Simulation summary

According to PBEsol, hexagonal lanthanum trichloride (-4.5% (0001) biaxial strain, out-of-plane dimension fixed) has a calculated E_g (direct) of 4.055 eV. In experiments on unstrained LaCl3 (P63/m), the band gap is 7.0 eV.